CaGa2O4 (No. 33) by r2SCAN+rVV10 → formation energy -2.50 eV/atom
AlB2-type ZrB2 (No. 191) by r2SCANh → formation energy -1.09 eV/atom; vs observed: formation enthalpy -323.6 kJ/mol (AlB2 type)
Be3Mn4Si3O12S (No. 218) by HSE06 → formation energy -2.57 eV/atom
CuSO4 (No. 62) by LAK → formation energy -1.32 eV/atom; vs observed: formation enthalpy -769.86 kJ/mol (298 K)
Ba3Dy2P4S16 (No. 60) by vdW-DF-cx → formation energy -1.25 eV/atom
monoclinic GeP by revTPSS → formation energy -0.02 eV/atom; vs observed: formation enthalpy -21 kJ/mol (298.15 K)
Sr(OH)2 (No. 62) by HSEsol → formation energy -1.96 eV/atom; vs observed: formation enthalpy -959 kJ/mol (298 K)
EuCdGeS4 (No. 40) by RPBE → formation energy -0.92 eV/atom
bixbyite-type Tm2S3 by PBE0 → formation energy -2.34 eV/atom
La3Te4 (I-43d) by r2SCAN → formation energy -1.86 eV/atom
Re2Al (No. 139) by r2SCAN → formation energy -0.31 eV/atom
Cs2TlAgBr6 (Fm-3m) by MS2 → formation energy -1.08 eV/atom
B20 OsSi by PBE0 → formation energy -0.55 eV/atom; vs observed: formation enthalpy -65.2 kJ/mol, or -0.338 eV/atom (298 K)
D022 VPt3 (I4/mmm) by RPBE → formation energy -0.46 eV/atom; vs observed: formation enthalpy -110 kJ/mol, or -0.284 eV/atom (direct synthesis calorimetry at 1473 K)
B1 RbBr by r2SCAN0 → formation energy -2.05 eV/atom; vs observed: formation enthalpy -394.6 kJ/mol (cubic, 298 K)
BiSeI (Pnma) by r2SCAN-L → formation energy -0.49 eV/atom; vs observed: formation enthalpy -102.4 kJ/mol (powder, 298 K, EMF with an ionic-liquid electrolyte)
HoIr2 (No. 227) by PET-OMat (a learned potential that was trained on PBE), at its own relaxed structure and not DFT's → formation energy -0.83 eV/atom
zincblende BeTe by r2SCAN+rVV10, corrected for spin-orbit coupling → formation energy -0.45 eV/atom
EuVO4 (I41/amd) by revPBE+D3 → formation energy -2.63 eV/atom
Pb7Bi4Se13 (No. 12) by r2SCAN → formation energy -0.57 eV/atom
CaNb2O6 (No. 60) by r2SCAN → formation energy -3.13 eV/atom; vs observed: formation enthalpy -2675.2 kJ/mol (298 K)
NaB15 (No. 74) by PBEsol → formation energy -0.04 eV/atom
Cs2Hg3S4 (No. 72) by HSE06 → formation energy -0.69 eV/atom
ZrB12 (No. 225) by PBEsol → formation energy -0.23 eV/atom
sylvanite (AgAuTe4) by r2SCANh → formation energy -0.10 eV/atom
NaCl-type CsF by PBE0 → formation energy -2.72 eV/atom; vs observed: formation enthalpy -553.5 kJ/mol (cubic, 298 K)
chalcopyrite AgInS2 (I-42d) by r2SCAN+D4 → formation energy -0.57 eV/atom
orthorhombic Sb2Se3 (Pnma) by optB86b-vdW → formation energy -0.26 eV/atom; vs observed: formation enthalpy -127.9 kJ/mol (powder, 298.15 K, direct-synthesis block calorimetry)
RbCuZrS3 (Cmcm) by r2SCANh → formation energy -1.53 eV/atom
rock-salt CrN (Fm-3m) by RPBE → formation energy -0.34 eV/atom; vs observed: formation enthalpy -117 kJ/mol (298 K)
TmAu3 (No. 59) by AM05 → formation energy -0.73 eV/atom
Bi4Ge3O12 (No. 220) by BLYP → formation energy -1.48 eV/atom